Computed values

Measurements on Al2Y4O9 (P21/c) find a density of 4.497 g/cm³ (ceramic, 99.5% dense, spark plasma sintered at 1800 C, Archimedes). When yttrium aluminium monoclinic (Al2Y4O9) is calculated with r²SCAN0, the theoretical minimum vertical gap between the valence and conduction bands is 7.22 eV, the crystal density is 4.57 g/cm^3 and the signed distance to the hull of all other phases (positive above) is 22 meV per atom. We ran r²SCAN+U on pyrophanite (TiMnO3) (R-3) and found that its theoretical minimum vertical gap between the valence and conduction bands is 2.70 eV. When AgZn2InTe4 (I-42m) is calculated with hybrid DFT (HSE06), the theoretical minimum vertical gap between the valence and conduction bands is 1.52 eV. We ran hybrid DFT (HSE06) on trigonal AuCuAgY3Te6 (P3m1) and found that its theoretical minimum vertical gap between the valence and conduction bands is 1.78 eV, its crystal density is 6.23 g/cm^3 and its signed distance to the hull of all other phases (positive above) is 28 meV per atom. When Lu4In2O9 (P-3c1) is calculated with hybrid DFT (HSE06), the theoretical minimum vertical gap between the valence and conduction bands is 4.32 eV, the crystal density is 8.86 g/cm^3 and the signed distance to the hull of all other phases (positive above) is 57 meV per atom. When trigonal SiS2F12 (P-3) is calculated with hybrid DFT (HSE06), the theoretical minimum vertical gap between the valence and conduction bands is 7.46 eV. When chalcopyrite ZnGeSb2 (I-42d) is calculated with r²SCAN+rVV10, the theoretical minimum vertical gap between the valence and conduction bands is 0.23 eV. When La2O3 (C-form, Ia-3) is measured, the optical gap is 5.6 eV (film, onset of strong absorption, UV absorption edge). When hexagonal La2O3 (P-3m1) is calculated with DFT (r2SCAN), the theoretical minimum vertical gap between the valence and conduction bands is 4.35 eV. In experiments on SiO2 (P42/mnm), the optical gap is 8.75 eV (single crystal, 290 K, optical absorption threshold). In experiments on SiO2 (γ-tridymite (orthorhombic)), the density is 2.26 g/cm³ (293 K). When pyrite-type SiO2 (Pa-3) is calculated with r²SCAN0, the theoretical minimum vertical gap between the valence and conduction bands is 8.27 eV, the crystal density is 4.66 g/cm^3 and the signed distance to the hull of all other phases (positive above) is 553 meV per atom. We ran hybrid DFT (HSE06) on Cs2WOF6 (Cc) and found that its theoretical minimum vertical gap between the valence and conduction bands is 6.83 eV, its theoretical band gap in the presence of spin-orbit coupling is 6.74 eV, its crystal density is 4.64 g/cm^3 and its signed distance to the hull of all other phases (positive above) is -31 meV per atom. We ran hybrid DFT (HSE06) on rhombohedral Nb2Ti2Zn2CaO12 (R-3) and found that its theoretical minimum vertical gap between the valence and conduction bands is 5.06 eV, its theoretical band gap in the presence of spin-orbit coupling is 5.05 eV, its crystal density is 4.81 g/cm^3 and its signed distance to the hull of all other phases (positive above) is 33 meV per atom. When orthorhombic Mg4Li4Rb3H5F10 (Cmmm) is calculated with hybrid DFT (HSE06), the theoretical minimum vertical gap between the valence and conduction bands is 7.16 eV and the theoretical band gap in the presence of spin-orbit coupling is 7.16 eV. When tetragonal ordered CsIn0.5Al0.5O2 (I-4) is calculated with hybrid DFT (HSE06), the theoretical minimum vertical gap between the valence and conduction bands is 4.54 eV, the theoretical band gap in the presence of spin-orbit coupling is 4.52 eV, the crystal density is 5.16 g/cm^3 and the signed distance to the hull of all other phases (positive above) is 24 meV per atom. Experimentally, CuRbTeS3 (P21/c) has a band gap of 1.95 eV. When orthorhombic CuRbTeS3 (Pmn2_1) is calculated with r²SCAN+rVV10, the theoretical minimum vertical gap between the valence and conduction bands is 1.22 eV. We ran hybrid DFT (HSE06) on orthorhombic NiBaP2O7 (Pnma) and found that its theoretical minimum vertical gap between the valence and conduction bands is 3.55 eV and its theoretical band gap in the presence of spin-orbit coupling is 3.57 eV. When orthorhombic Nb2CuHS4 (Pmma) is calculated with HSE06+D3, the theoretical minimum vertical gap between the valence and conduction bands is 1.39 eV and the crystal density is 5.33 g/cm^3.